Calculated properties

When Cs2PtCl6 (Fm-3m) is measured, the optical gap is 2.16 eV (powder).
Q: What does DFT-PBEsol give for Cs2PtCl6 [Fm-3m]?
A: The computed energy gap is 1.96 eV.